DFT results

r2SCAN, from the optical spectrum predicts that CsAu4 (Fmmm) has a plasma frequency ω_p of the free electrons of 5.52 eV.
HSE06 hybrid DFT predicts that orthorhombic perovskite lanthanum gallium oxide has a static dielectric constant of 26. As measured, it has a static permittivity of 27 (by microwave measurement, on a polycrystal).